First-principles data

According to r2SCAN, CdTe (space group P63/mmc) has a density of states N(E) averaged over approximately EF ± 0.2 eV of 0.145 states/eV per atom.

At the PBEsol level, Heusler VNi2Sn (space group Fm-3m, #225) (remark: not the ground state) shows a volume per atom of 13.3 Å3/atom. In the lab, VNi2Sn (Fm-3m) shows a volume of 13.74 Å³/atom (diffraction).